Computed values

AlInGa₆Sb₆As₂ [No. 44] by r2SCAN+rVV10 => cell volume per atom 28 Å^3/atom
Zr2HfPbSi2O12 [C2] by SevenNet-0 (machine-learned potential) => cell volume per atom 21 Å^3/atom
PdNiGeSi [No. 11] by SevenNet-0 (machine-learned potential) => cell volume per atom 14 Å^3/atom
TiSi₃O₈ [No. 81] by GGA-PBEsol => cell volume per atom 17 Å^3/atom
ZnSnSbP [No. 9] by GGA-PBEsol => cell volume per atom 26 Å^3/atom
Ni₃Sn [No. 194] by SevenNet-l3i5 (machine-learned potential) => cell volume per atom 13 Å^3/atom [measured: volume 12.89 Å³/atom (diffraction)]
Ba2SrSn3O9 [P-3m1] by DFT-LDA => cell volume per atom 13 Å^3/atom
manganese bismuthide (MnBi) [No. 194] by DFT-LDA => cell volume per atom 21 Å^3/atom